Ce2 Lu1 O6 Y1 (space group P3m1, trigonal) was studied in SevenNet-l3i5 (machine-learned potential), where its mean atomic volume equals 14.5 A^3/atom.
Within LAK, Au1 Bi2 Mn2 Ni1 (space group R3m, rhombohedral) is found to have a theoretical VBM–CBM gap of 0.00 eV.
Within PBEsol, O6 Pb1 Sr1 Zr2 (space group P4/mmm, tetragonal) is found to have a heat of formation of -2.94 eV per atom.
Ba4 O12 Os2 V1 (space group R3̄m, rhombohedral) was studied in PBE+U, where its magnetic moment equals 0.05 μB per atom.
2H-SiC (space group P63mc) (-1.5% biaxial strain in the (0001) plane) was studied in r2SCAN, where its effective mass of electrons equals 0.35 m_e. As measured, unstrained SiC (α, P63mc) has an electron mass of 0.6 m_e (averaged effective mass).
Within MACE-MPA-0 (machine-learned potential), H2 Na1 O3 P1 Te1 (space group Cm, monoclinic) (remark: doubtful: it relaxed to a cell whose proportions differ from the given one's by over 8%) is found to have a bulk modulus B_0 of 19 GPa.
Co1 F6 Ti1 (space group Fm3̄m, cubic) (-1.5% biaxial strain in the (001) plane) was studied in r2SCAN (remark: not the ground state), where its mean atomic volume equals 14.2 A^3/atom.
Cs1 In1 O6 Ti2 (space group P4/mmm, tetragonal) (on the lattice of CsInHf2O6) was studied in PBE, where its mean nearest-neighbour (NN) spacing equals 2.188 Å and its mean bond length between the Ti site and its 6 nearest neighbours equals 2.083 Å.
HfTi3O8 (space group C222) (-3% biaxial strain in the (001) plane, other dimensions held) was studied in GFN1-xTB (tight binding), where its strain energy per atom equals 17.34 meV/atom and its average in-plane stress (tensile positive) equals -9.192 GPa.
Within MACE-MPA-0 (machine-learned potential), C2 In2 Mn3 Ru3 (space group Pmmm, orthorhombic) (remark: not the ground state; without LO-TO splitting) is found to have a highest optical phonon frequency at Γ of 556 cm-1.
Ag1 Li1 P2 Te6 (space group C2, monoclinic) was studied in PBEsol, where its heat of formation equals -0.04 eV per atom.
Within PBE+U, LaSm3Fe4O12 (space group Pm) is found to have a length of lattice vector a of 5.461 Å, a lattice parameter b of 7.818 Å, a cell length c of 5.667 Å and a conventional unit-cell parameter β of 90.10 degrees.
Within r2SCAN, a sheet of Bi2S3 (on the lattice of Bi2Se3) is found to have an ionization energy of 6.07 eV.
Cr1 Cs4 F12 Pt1 (space group R3̄m, rhombohedral) was studied in PET-OMat-S (machine-learned potential), where its Hill-averaged shear modulus G_H equals 5.70 GPa, its isotropic Young's modulus in the Voigt–Reuss–Hill (VRH) scheme equals 15.08 GPa, its C11 equals 22.40 GPa, its C12 equals 10.71 GPa, its C13 equals 10.11 GPa and its C33 equals 21.81 GPa.
Within PET-OMat-S (machine-learned potential), Ni2 Pd1 Si4 Zr1 (space group Pm, monoclinic) is found to have a lowest optical phonon frequency at Γ (imaginary shown as negative) of 80.87 cm-1.
A sheet of InTe (+0.5% biaxial strain in its plane) was studied in MACE-MPA-0 (machine-learned potential), where its strain energy per atom equals 0.347 meV/atom and its mean in-plane stress (σ_xx + σ_yy)/2 (negative in compression) equals 0.258 N/m.
K2GeF6 (space group P-3m1) was studied in PBEsol (remark: without LO-TO splitting), where its highest optical phonon frequency at Γ equals 582 cm-1. As measured, it has a highest zone-centre phonon of 630 cm⁻¹ (powder, Raman).
chalcopyrite ZnSiAs2 (space group I-42d) (-3% biaxial strain in the (100) plane, other dimensions held) was studied in PBEsol, where its effective mass of electrons equals 0.33 m_e.
Within LDA, beta-Ga2Se3 (space group Cc) is found to have a mean atomic volume of 23.7 A^3/atom. When it is measured, the volume is 24.56 Å³/atom (diffraction).
Within PBE0@PBE, Mg1 O5 Sn2 (space group Cmcm, orthorhombic) is found to have a theoretical minimum direct band gap of 4.127 eV.
Within r2SCAN, Hf1 Se4 W1 (space group P3m1, trigonal) is found to have an electronic density of states near the Fermi level (within about 0.2 eV) of 0.268 states/eV per atom.
Within PBE, C1 N3 Ti3 W1 (space group P3m1, trigonal) (+1% uniaxial strain along [11-20]) is found to have an electronic density of states near the Fermi level (within about 0.2 eV) of 0.671 states/eV per atom, a strain energy per atom of 1.408 meV/atom and a σ (uniaxial, tension positive) of 4.382 GPa.
Within GW (G0W0@PBE), La1 Li3 P1 Sb1 (space group P3m1, trigonal) (on the lattice of Li3LaPAs) is found to have a theoretical minimum direct band gap of 1.115 eV.
Within PBEsol, MnFe6Ni (space group P4/mmm) is found to have a heat of formation of 0.08 eV per atom.
A sheet of BiSbSeTe2 (+4.5% uniaxial strain in its plane, at right angles to a shortest lattice vector) was studied in GLLB-SC, where its hole effective mass m_h* harmonically averaged over directions equals 0.455 m_e.
Within PBE+D3(BJ), ordered CuGa₀.₅Al₀.₅Te₂ (space group I4̄, tetragonal) is found to have a hole effective mass m_h* harmonically averaged over directions of 0.126 m_e.
wurtzite zinc(II) oxide was studied in PBE+D3(BJ), where its length of lattice vector a equals 3.255 Å, its cell length c equals 5.256 Å, its crystal density equals 5.603 g cm⁻³, its mean nearest-neighbour (NN) spacing equals 1.984 Å and its shortest Zn–X distance (X any atom) equals 1.984 Å. In the lab, it shows a = 3.249, c = 5.206 Å and a density of 5.675 g/cm³ (wurtzite, 298 K, X-ray).
Within rev-vdW-DF2, ordered Hg₀.₅Zn₀.₅Se (space group R3m, rhombohedral) is found to have a heat of formation of -0.38 eV per atom.
Within PBEsol, VCo3N (space group Pm-3m) (+0.5% biaxial strain in the (001) plane) is found to have a magnetic moment of 0.94 μB per atom.
SrSnO3 (space group P4/mbm) (+0.8% biaxial strain in the (001) plane) was studied in MACE-MPA-0 (machine-learned potential), where its strain energy per atom equals 1.340 meV/atom and its average in-plane stress (tensile positive) equals 1.937 GPa.
Within PBEsol, Hf2ZrTiN4 (space group P2/m) (-1% biaxial strain in the (100) plane) is found to have a longest Zr–X distance (X = first-shell neighbor) of 2.241 Å and a lattice strain Δd/d_0 of the (100) planes of 0.834 %.
ordered Ta₀.₅Nb₀.₅W (space group Pm, monoclinic) was studied in PBEsol, where its electronic density of states near the Fermi level (within about 0.4 eV) equals 0.675 states/eV per atom and its relative energy E_rel (reference: P2/m ordering) equals -1.829 meV/atom.